Calculated properties

When NbSiC₂ (space group P3m1, #156) is calculated with PET-OMat-S (machine-learned potential), the lowest Γ-point phonon frequency excluding acoustic modes (imaginary reported as negative) is 43.83 cm⁻¹.

When wurtzite cadmium monoxide is calculated with DFT-PBEsol, the lowest Γ-point phonon frequency excluding acoustic modes (imaginary reported as negative) is 53.98 cm⁻¹.

When Ag₂PdO₂ (space group Immm, #71) (shear strain of +0.75% between the [010] and [001] directions) is calculated with AM05, the E_strain is -0.016 meV per atom and the shear stress τ is -0.022 GPa.

We ran MACE-MPA-0 (machine-learned potential) on Fe₄Ni (space group Fmmm, #69) (-1% (001) biaxial strain) and found that its E_strain is 2.525 meV per atom and its ⟨σ∥⟩ (tension positive) is -3.480 GPa.

When 4H-copper (+1% [112̄0] uniaxial strain) is calculated with DFT (LDA), the mean strain normal to the load axis is -0.360 %.

When Pt₄NiGe₅ (space group P3m1, #156) is calculated with DFT-PBE, the density of states within about 0.2 eV of the Fermi energy is 0.451 states/eV per atom.

When NaCl-type gallium monoarsenide is calculated with DFT-r2SCAN, the atomic volume is 18.9 Å^3/atom. As measured, GaAs (F-43m) has a volume of 22.59 Å³/atom (diffraction).

We ran PET-OMat-S (machine-learned potential) on Sr₂GaVO₆ (space group P4/mmm, #123) and found that its Voigt–Reuss–Hill shear modulus is 89.01 GPa, its E_Hill is 222.6 GPa, its c11 is 264.8 GPa, its c12 is 105.2 GPa, its c13 is 95.37 GPa and its c33 is 223.3 GPa.

When Cr₃CoAg₃O₈ (space group C2/m, #12) is calculated with PBE+U, the cell parameter a is 10.31 Å, the lattice parameter b is 6.016 Å, the lattice constant c is 7.226 Å and the angle β between the conventional lattice vectors a and c is 120.5 degrees.

We ran DFT-PBEsol on HfZrGe₂O₈ (space group C2/m, #12) and found that its ΘD (elastic) is 523.9 K.

When trisodium phosphide (space group Fm3̄m, #225) (lattice parameters set to Na₃As values) is calculated with PET-OMat-S (machine-learned potential), the lowest Γ-point phonon frequency excluding acoustic modes (imaginary reported as negative) is 70.26 cm⁻¹.

We ran DFT-r2SCAN on TaCrN₂ (space group P4/mmm, #123) and found that its ρ is 10.77 g/cm^3, its mean NN distance is 2.137 Å, its cell parameter a is 3.069 Å, its lattice constant c is 4.274 Å and its Cr-site bond length averaged over the 6 nearest neighbours is 2.159 Å.

When Ruddlesden–Popper Li₂SrNb₂O₇ (space group I4/mmm, #139) (+1.5% [001] uniaxial strain) is calculated with HSE06@PBE, the computed smallest direct gap is 3.950 eV.

We ran DFT (LDA) on LaSc₄InN₆ (space group C2/m, #12) and found that its hole effective mass mh* harmonically averaged over directions is 0.567 m0.

When CdSiN₂ (space group P3m1, #156) (lattice parameters set to ZnSiN₂ values) is calculated with PET-OMAD-S (machine-learned potential), the lowest Γ-point phonon frequency excluding acoustic modes (imaginary reported as negative) is 99.58 cm⁻¹.

When Cs2PbSnI6 (space group P4/m) (-2% biaxial strain in the (001) plane) is calculated with PET-OMAD-S (machine-learned potential), the atomic volume is 44.5 Å^3/atom.

When W2Mo2S3Te5 (space group Pm) (-2.4% biaxial strain in the (001) plane) is calculated with rev-vdW-DF2, the computed smallest direct gap is 0.522 eV.

We ran optB86b-vdW on GaIn₂P₂As (space group P3m1, #156) and found that its atomic volume is 25.0 Å^3/atom.

When BaCl2 (space group Pnma) (-2.25% biaxial strain in the (100) plane) is calculated with PBEsol+D3(BJ), the electron band mass is 0.63 m0.

When gamma′-Fe₄C (space group Pm3̄m, #221) (under uniaxial strain of +2.4% in the [110] direction, other dimensions fixed) is calculated with AM05, the net magnetization is 1.62 Bohr magnetons per atom.

We ran DFT-PBE on SiGeO₄ (space group Cmmm, #65) and found that its static k value is 13.4.

When W2S3Se (space group P3m1) is calculated with DFT-r2SCAN (remark: doubtful), the density of states within about 0.2 eV of the Fermi energy is 0.330 states/eV per atom.

We ran PBE+D3(BJ) on orthorhombic SiS2 (space group Ibam) and found that its Voigt–Reuss–Hill shear modulus is 7.69 GPa and its E_Hill is 20.00 GPa.

We ran PET-OMAD-S (machine-learned potential) on Sn₄S₅Se₃ (space group Cm, #8) (-3% (100) biaxial strain) and found that its atomic volume is 23.2 Å^3/atom.